We ran r2SCAN+rVV10 on CdAsP (space group I2₁2₁2₁) and found that its density ρ is 5.17 g/cm3, its energy relative to the most stable decomposition products is 24 meV/atom and its E_coh is 2.78 eV atom⁻¹.
We ran DFT-r2SCAN on Ga₃Mn₂ (space group P4/m) and found that its density ρ is 7.35 g/cm3, its energy relative to the most stable decomposition products is 28 meV/atom, its E_coh is 3.17 eV atom⁻¹ and its density of states at the Fermi energy is 0.30 per eV per atom.
We ran DFT-r2SCAN on CoMn₈ (space group I4/mmm) and found that its mean atomic volume is 14.1 Å³/atom.
When Fe₂Ba₃O₆ (space group P2₁/c) is calculated with r2SCAN+U, the energy gain ΔE of the spin-spiral (SS) state vs. the lowest collinear state is 0.0 meV per magnetic atom, the spin-spiral twist rate q is 0 ° per nm and the canting angle from collinear alignment of the spin spiral's closest spins that rotate relative to each other is 0.00 °.
When the (114) surface of BiAcSe (space group I4/mmm) is calculated with r2SCAN+rVV10, the E_vac − E_F is 3.26 eV.
When Rb₂TeSe₂ (space group Cmc2₁) is calculated with r2SCAN+rVV10, the density ρ is 4.39 g/cm3, the energy relative to the most stable decomposition products is -56 meV/atom and the E_coh is 2.89 eV atom⁻¹.
When InCu₄Mn (space group P6₃mc) is calculated with DFT-r2SCAN, the largest atom-resolved magnetic moment is 4.20 μ_B, the saturation magnetic polarisation J_s is 0.60 T, the absolute spin polarisation at the Fermi level is 33 % and the magnetic energy difference ΔE = E_other − E_FM (lowest-energy other order) is 50 meV per magnetic atom. Measurements on it find an ordered moment of 4.5 μB (for Mn, at 22 K, by neutron diffraction).
When V₃KSe₃ (space group P2₁/m) is calculated with DFT-r2SCAN, the energy relative to the most stable decomposition products is 22 meV/atom and the density of states at the Fermi energy is 0.37 per eV per atom.